## trigonal SnCl<sub>2</sub> (P-3m1)
r²SCAN+rVV10 results
cell volume per atom: 29.6 Å3/atom
expt.: SnCl2 (Pnma): volume 26.49 Å³/atom (diffraction)

## CuAu-I ordered InGaAs<sub>2</sub>
LDA results
cell volume per atom: 25.2 Å3/atom

## NiIn4 (I4/mmm)
PBEsol results
cell volume per atom: 21.1 Å3/atom

## brunogeierite (GeFe<sub>2</sub>O<sub>4</sub>), +1.6% uniaxial deformation along [111]
CHGNet 0.3.0 (machine-learned potential) results
cell volume per atom: 11.1 Å3/atom
expt.: unstrained GeFe2O4 (Fd-3m): volume 10.63 Å³/atom (diffraction)

## Cu2PF (R-3m), at 2 GPa
PBEsol results
cell volume per atom: 11.9 Å3/atom

## cubic Cs<sub>4</sub>SnS<sub>4</sub> (P-43m), +1.2% (001) biaxial strain
PBEsol results
cell volume per atom: 37.5 Å3/atom

## trigonal K<sub>2</sub>Sn<sub>2</sub>CS (P3m1)
PBE results
cell volume per atom: 25.7 Å3/atom

## orthorhombic TiGeO<sub>4</sub> (Cmmm), -2% (100) biaxial strain
PBE+U results
cell volume per atom: 10.1 Å3/atom

## orthorhombic Ga<sub>3</sub>RuC<sub>4</sub> (Immm)
r2SCAN results
cell volume per atom: 11.7 Å3/atom

## trigonal NbCrC (P3m1)
LDA results
cell volume per atom: 11.4 Å3/atom

## Ge2V2Te5 (P-3m1), -1% biaxial strain in the (0001) plane
rVV10 results
cell volume per atom: 26.9 Å3/atom

## GeSb2Se2Te2 (I-4m2)
r2SCAN results
cell volume per atom: 29.4 Å3/atom

## tetragonal Sc<sub>2</sub>AlN<sub>3</sub> (I4/mmm), -1.2% (110) biaxial strain
PET-OMat-S+D3(BJ) (machine-learned potential) results
cell volume per atom: 10.2 Å3/atom

## 8H-ZnS, +1.5% uniaxial deformation along [0001]
PBE results
cell volume per atom: 20.3 Å3/atom
expt.: unstrained ZnS (8-layer polytype, P63mc): volume 19.71 Å³/atom (diffraction)

## MgZn2O3 (Cm), -1.2% biaxial strain in the (100) plane
rigid-ion Morse (force field) results
cell volume per atom: 11.7 Å3/atom

## tetragonal Cs<sub>2</sub>CuInBr<sub>6</sub> (I4/mmm), -0.75% (110) biaxial strain
PBE results
cell volume per atom: 34.6 Å3/atom

## tetragonal Li<sub>2</sub>Ga<sub>5</sub> (P4/mbm)
PBEsol results
cell volume per atom: 16.4 Å3/atom

## orthorhombic HfTi<sub>3</sub>N<sub>2</sub> (Amm2), -0.5% uniaxial deformation along [010]
PBEsol results
cell volume per atom: 12.8 Å3/atom

## body-centered cubic Mo
LAK results
cell volume per atom: 16.3 Å3/atom
expt.: volume 15.58 Å³/atom (diffraction)

## tetragonal YBaCuMnO<sub>5</sub> (P4mm)
CHGNet 0.3.0 (machine-learned potential) results
cell volume per atom: 13.3 Å3/atom

## monoclinic TaNbAsP (Cm), -1.2% uniaxial deformation along [010]
r2SCAN results
cell volume per atom: 16.6 Å3/atom

## rhombohedral PbSb<sub>2</sub>Te<sub>4</sub> (R-3m)
rev-vdW-DF2 results
cell volume per atom: 33.2 Å3/atom

## ordered Ba₀.₅Sr₀.₅HfO₃ (#123), P4/mmm site ordering, fraction of unlike pairs = 33%
PET-MAD-S 1.6 (machine-learned potential) results
cell volume per atom: 14.2 Å3/atom

## trigonal InAlP<sub>2</sub> (P3m1)
LDA results
cell volume per atom: 22.2 Å3/atom